Calculated properties

[r2SCAN] Cd₅ZnS₆ (Pm, No. 6): lattice constant a = 7.104 Å, lattice constant b = 4.086 Å, lattice constant c = 10.06 Å
[PBEsol] C40 chromium disilicide (P6₂22, No. 180), lutetium atom occupying a chromium lattice site, 1 in 9: lattice constant a = 4.469 Å, lattice constant c = 6.342 Å, mean distance from the doped site to its 10 nearest neighbours = 2.617 Å, change in volume per atom = 5.107 %
[r2SCAN] TaVGe (P4/nmm, No. 129): lattice constant a = 3.589 Å, lattice constant c = 7.071 Å, density = 11.10 g/cm³, mean distance to the nearest neighbour = 2.580 Å, shortest distance between two atoms = 2.538 Å
[r2SCAN] Hf₅Ti₂C₇ (P-1, No. 2), sodium atom occupying a hafnium lattice site (site 3 of 3), 1 in 10: lattice constant a = 3.231 Å, lattice constant b = 7.227 Å, lattice constant c = 7.915 Å, mean distance from the doped site to its 6 nearest neighbours = 2.440 Å, change in volume per atom = 0.719 %
[r2SCAN] ordered In₁.₅Ga₁.₅Se₄ (R-3m, No. 166), chlorine atom occupying a selenium lattice site (next to 2 Ga and 2 In), 1 in 16: lattice constant a = 8.045 Å, lattice constant c = 18.95 Å, mean distance from the doped site to its 4 nearest neighbours = 2.882 Å, change in volume per atom = 1.176 %
[r2SCAN] lead hafnate (R-3, No. 148): lattice constant a = 5.498 Å, lattice constant c = 19.96 Å, density = 8.267 g/cm³, mean distance to the nearest neighbour = 2.120 Å, shortest distance between two atoms = 2.082 Å
[r2SCAN] K₂AuBr₄ (P4/mmm, No. 123), rubidium atom occupying a potassium lattice site, 1 in 8: lattice constant a = 7.522 Å, lattice constant c = 4.302 Å, mean distance from the doped site to its 8 nearest neighbours = 3.485 Å, change in volume per atom = 1.319 %
[HSE06] wurtsalt ZnZrN2 (P3m1): lattice constant a = 3.271 Å, lattice constant c = 5.285 Å, density = 6.259 g/cm³, mean distance to the nearest neighbour = 2.040 Å, shortest distance between two atoms = 1.944 Å
[r2SCAN] ordered Ta₁.₅Nb₀.₅Mo (P4/mmm, No. 123): lattice constant a = 3.229 Å, lattice constant c = 9.841 Å
[PBEsol] D022 TaPd₃: lattice constant a = 3.875 Å, lattice constant c = 7.954 Å; vs experiment: a = 3.88, c = 7.978 Å (diffraction)
[r2SCAN] In₂GaAs₃ (R3, No. 146), tin atom occupying an indium lattice site (site 2 of 2), 1 in 8: lattice constant a = 7.325 Å, lattice constant c = 20.71 Å, mean distance from the doped site to its 4 nearest neighbours = 2.728 Å, change in volume per atom = 0.905 %
[HSE06] PbSn₂Se₂Te (P3m1, No. 156): lattice constant a = 4.359 Å, lattice constant c = 10.86 Å, density = 6.787 g/cm³, mean distance to the nearest neighbour = 2.996 Å, shortest distance between two atoms = 2.928 Å
[r2SCAN] Ca₂MgZn₄Al₃ (P-4m2, No. 115): lattice constant a = 4.233 Å, lattice constant c = 11.18 Å
[PBEsol] HfCoPt2 (P4/mmm), Au substituting for Pt, 12.5% Au: lattice constant a = 3.868 Å, lattice constant c = 3.941 Å, mean distance from the doped site to its 12 nearest neighbours = 2.769 Å, change in volume per atom = 0.712 %
[r2SCAN+D3(BJ)] γ-InSe (R3m), C substituting for In (site 2 of 2), 1 in 14: lattice constant a = 3.972 Å, lattice constant c = 25.11 Å, mean distance from the doped site to its 4 nearest neighbours = 2.149 Å, change in volume per atom = -3.596 %
[PBEsol] Ce₃TiSb₅ (P6₃/mcm, No. 193), cadmium atom occupying an antimony lattice site (8-fold site), 1 in 20: lattice constant a = 9.170 Å, lattice constant c = 6.145 Å, mean distance from the doped site to its 8 nearest neighbours = 3.242 Å, change in volume per atom = -0.351 %
[r2SCAN] YPd₆Sb₄ (P-6m2, No. 187), phosphorus atom occupying an antimony lattice site (6-fold site), 1 in 12: lattice constant a = 7.660 Å, lattice constant c = 4.141 Å, mean distance from the doped site to its 6 nearest neighbours = 2.561 Å, change in volume per atom = -1.401 %
[r2SCAN] Ba3Sn2O7 (P2/m), Na substituting for Ba (8-fold site), 1 in 6: lattice constant a = 4.177 Å, lattice constant b = 4.053 Å, lattice constant c = 10.96 Å, change in volume per atom = -3.788 %
[r2SCAN] Ta₃W₃Mo (Cm, No. 8): lattice constant a = 4.595 Å, lattice constant b = 3.210 Å, lattice constant c = 15.96 Å
[r2SCAN] Mg₂Cd₃SSe₄ (Cm, No. 8): lattice constant a = 7.351 Å, lattice constant b = 4.244 Å, lattice constant c = 17.53 Å
[r2SCAN] M'-lutetium tantalate (P2/c, No. 13), molybdenum atom occupying a lutetium lattice site, 1 in 4: lattice constant a = 4.953 Å, lattice constant b = 5.735 Å, lattice constant c = 5.220 Å, mean distance from the doped site to its 8 nearest neighbours = 2.416 Å, change in volume per atom = 3.233 %
[r2SCAN] scandium monoxide (R-3m, No. 166): lattice constant a = 3.292 Å, lattice constant c = 18.18 Å, density = 3.559 g/cm³, mean distance to the nearest neighbour = 2.061 Å, shortest distance between two atoms = 2.032 Å
[r2SCAN] Fe₆CoPt (P4/mmm, No. 123): lattice constant a = 4.111 Å, lattice constant c = 5.799 Å, density = 9.981 g/cm³, mean distance to the nearest neighbour = 2.496 Å, mean distance from Co to its 8 nearest neighbours = 2.476 Å
[r2SCAN] BaPt₂In (P6₃/mmc, No. 194): lattice constant a = 4.655 Å, lattice constant c = 11.10 Å
[r2SCAN] Nb₆Mo₅Co (Immm, No. 71): lattice constant a = 4.512 Å, lattice constant b = 6.379 Å, lattice constant c = 13.58 Å, density = 9.315 g/cm³, mean distance to the nearest neighbour = 2.750 Å, shortest distance between two atoms = 2.728 Å
[PBEsol] Pt₂Pd (I4/mmm, No. 139), cobalt atom occupying a platinum lattice site, 1 in 18: lattice constant a = 2.753 Å, lattice constant c = 11.66 Å, mean distance from the doped site to its 12 nearest neighbours = 2.718 Å, change in volume per atom = -0.801 %
[r2SCAN] NbTi₂SiC₄ (Pm, No. 6) (remark: doubtful: a reported test of magnetic order or of stability may not show what is said of it): lattice constant a = 6.353 Å, lattice constant b = 3.324 Å, lattice constant c = 8.881 Å
[HSE06] SrB₂S₄ (P2/m, No. 10): lattice constant a = 5.186 Å, lattice constant b = 10.27 Å, lattice constant c = 10.31 Å
[r2SCAN] Hg4Se3Te (Pmn21): lattice constant a = 8.883 Å, lattice constant b = 7.695 Å, lattice constant c = 7.288 Å
[r2SCAN] Hf3ZrC2N2 (C2/m): lattice constant a = 10.79 Å, lattice constant b = 3.255 Å, lattice constant c = 5.638 Å, density = 11.56 g/cm³, mean distance to the nearest neighbour = 2.277 Å, β of the conventional cell = 100.1 °
[r2SCAN] nine-layer rhombohedral barium ruthenate, magnesium atom occupying a ruthenium lattice site (site 2 of 2), 1 in 6: lattice constant a = 5.760 Å, lattice constant c = 21.59 Å, mean distance from the doped site to its 6 nearest neighbours = 2.064 Å, change in volume per atom = 0.295 %
[r2SCAN] La₂Pt₄CuSi₃ (C222, No. 21): lattice constant a = 5.970 Å, lattice constant b = 6.159 Å, lattice constant c = 9.938 Å